Calculated properties

When CrNb3C4 (Pm-3m) (under biaxial strain of +2% in the (001) plane) is calculated with PBEsol (remark: without LO-TO splitting), the highest optical phonon frequency at Γ is 641 1/cm.
When PbTe (P63/mmc) (-2.4% biaxial strain in the (11-20) plane) is calculated with PBEsol (remark: without LO-TO splitting), the highest optical phonon frequency at Γ is 110 1/cm. Experiment gives unstrained PbTe (Fm-3m) a highest zone-centre phonon of 31.7 cm⁻¹ (a transverse optical mode, at 300 K).
We ran r2SCAN+D3(BJ) on PtSnTiS6 (R3) (under an applied pressure of 6 GPa) (remark: without LO-TO splitting) and found that its highest optical phonon frequency at Γ is 353 1/cm.
When MnNb (Pm-3m) is calculated with PET-OMAD-S (machine-learned potential) (remark: without LO-TO splitting), the highest optical phonon frequency at Γ is 217 1/cm.
When Pd2CdCu3 (P4/mmm) is calculated with PET-OMat-S (machine-learned potential) (remark: without LO-TO splitting), the highest optical phonon frequency at Γ is 201 1/cm.
When TiScP2 (R-3m) (under an applied pressure of 10 GPa) is calculated with r2SCAN (remark: without LO-TO splitting), the highest optical phonon frequency at Γ is 410 1/cm.
We ran MACE-MPA-0 (machine-learned potential) on LaHgAsO (P4/nmm) (remark: without LO-TO splitting) and found that its highest optical phonon frequency at Γ is 349 1/cm.
When Nb4SiGeC2 (P-6m2) is calculated with PBEsol (remark: without LO-TO splitting), the highest optical phonon frequency at Γ is 626 1/cm.
We ran PET-OMat-S (machine-learned potential) on Ga2In2PSbAs2 (Pm) (keeping the In2Al2PSbAs2 lattice) (remark: without LO-TO splitting) and found that its highest optical phonon frequency at Γ is 299 1/cm.
We ran PBEsol on hexagonal LiO (P63/mmc) (+4.5% shear strain between [0001] and [11-20]) (remark: without LO-TO splitting) and found that its highest optical phonon frequency at Γ is 826 1/cm. When unstrained LiO (P63/mmc) is measured, the highest zone-centre phonon is 790 cm⁻¹ (powder, Raman).
When CaPd2PSi (I4mm) is calculated with PBEsol (remark: without LO-TO splitting), the highest optical phonon frequency at Γ is 434 1/cm.
When TiSrSb (I4/mmm) (under biaxial strain of -0.5% in the (110) plane) is calculated with r2SCAN (remark: without LO-TO splitting), the highest optical phonon frequency at Γ is 220 1/cm.
We ran HISS on AgInTe2 (I-42d) (remark: without LO-TO splitting) and found that its highest optical phonon frequency at Γ is 172 1/cm. When it is measured, the highest zone-centre phonon is 168 cm⁻¹ (far-infrared reflectivity).
When Cd2TiO4 (C2/m) is calculated with MACE-MPA-0+D3(BJ) (machine-learned potential) (remark: without LO-TO splitting), the highest optical phonon frequency at Γ is 668 1/cm.
We ran PBEsol on Ga5N3As2 (R3m) (at 7.5 GPa) (remark: without LO-TO splitting) and found that its highest optical phonon frequency at Γ is 659 1/cm.
When In3Ga5P8 (P3m1) is calculated with r2SCAN (remark: without LO-TO splitting), the highest optical phonon frequency at Γ is 385 1/cm.
When Co2BaF6 (P-31m) (under uniaxial strain of +2.4% in the [11-20] direction) is calculated with r2SCAN (remark: without LO-TO splitting), the highest optical phonon frequency at Γ is 448 1/cm.
When V3N2 (R-3c) is calculated with HSE06 (remark: without LO-TO splitting), the highest optical phonon frequency at Γ is 662 1/cm.
When rhombohedral LAO (R-3c) is calculated with r2SCAN (remark: without LO-TO splitting), the highest optical phonon frequency at Γ is 768 1/cm.
We ran PBEsol on 2H delafossite cuprous aluminate (remark: without LO-TO splitting) and found that its highest optical phonon frequency at Γ is 835 1/cm. In experiments on CuAlO2 (delafossite, R-3m), the highest zone-centre phonon is 767 cm⁻¹ (powder, Raman spectroscopy).
We ran PBEsol+SOC on cubic tungsten(VI) oxide ((111) in-plane biaxial strain of +3.6%, no out-of-plane cell relaxation) (remark: without LO-TO splitting) and found that its highest optical phonon frequency at Γ is 505 1/cm.
When dimanganese phosphide (Mn2P) (P4/nmm) is calculated with r2SCAN (remark: not the ground state; without LO-TO splitting), the highest optical phonon frequency at Γ is 418 1/cm.
We ran PBEsol on Au3PSe4 (I-42m) (remark: without LO-TO splitting) and found that its highest optical phonon frequency at Γ is 320 1/cm.
We ran PET-MAD-S 1.6 (machine-learned potential) on K2CdThTe4 (P2/m) (remark: without LO-TO splitting) and found that its highest optical phonon frequency at Γ is 154 1/cm.